Computed values

When Mg5ZnO6 in P-6m2, hexagonal is calculated with r2SCAN meta-GGA, the average volume per atom is 11.0 Å³/atom.
When indium antimonide (InSb) in P4/nmm, tetragonal (fixed InBi cell) is calculated with HSE06+D3(BJ), the min. optical phonon freq. at Γ (imag. as negative) is 45.09 cm⁻¹.
Experimentally, Ta (Im-3m) has a plasma energy of 7.2 eV (295 K, Drude fit). We ran r2SCAN meta-GGA on bcc tantalum and found that its density of states N(E) averaged over approximately EF ± 0.4 eV is 1.285 states/eV per atom, its isotropically averaged Drude plasma energy is 8.867 eV and its direction-averaged resistivity scaling figure of merit (ρ0λ) is 4.324 10⁻¹⁶ Ω m².
We ran BEEF-vdW on Y3IrNi2 in P4/mmm, tetragonal and found that its average volume per atom is 19.9 Å³/atom.
When Na2Fe2OS2 in I4/mmm, tetragonal is calculated with DFT (PBEsol), the total magnetic moment per atom is 0.95 μB per atom.
When SiP in P-3m1 (-1% biaxial strain in the (0001) plane) is calculated with r²SCAN+D3(BJ), the strain energy is 2.777 meV atom⁻¹ and the direction-averaged in-plane stress σip (positive for tension) is -2.177 GPa.
When lithium hafnium chloride (Li2HfCl6) in P-31m, trigonal is calculated with HSE06+D3, the average volume per atom is 23.1 Å³/atom.
When Ba3Ti2S6 in I4/mmm, tetragonal ((001) biaxial strain, ε = +1%) is calculated with DFT (PBEsol), the a-axis lattice constant is 4.767 Å, the length of lattice vector c is 24.11 Å, the density is 4.245 g/cm^3, the average nearest-neighbour interatomic distance is 2.561 Å, the shortest Ba nearest-neighbour distance is 3.104 Å and the longest Ba bond length in the first coordination shell is 3.812 Å.
We ran HSE12 on In4GeS3 in I4/mmm, tetragonal (uniaxially strained by -1% along [100]) and found that its density of states N(E) averaged over approximately EF ± 0.2 eV is 0.216 states/eV per atom, its strain energy is 0.697 meV atom⁻¹ and its uniaxial stress (+ tensile, − compressive) is -0.960 GPa.
We ran DFT (PBEsol) on Ti4Co3Cu in Pmmm, orthorhombic (+4.5% [100]/[010] shear strain) and found that its min. optical phonon freq. at Γ (imag. as negative) is -45.68 cm⁻¹.
When V2CGe MAX phase is calculated with SevenNet-l3i5 (machine-learned potential), the formation energy per atom is -0.52 eV per atom.
We ran r2SCAN meta-GGA on YScLu4Ta2O14 in C2/m and found that its CBM effective mass is 1.15 m0.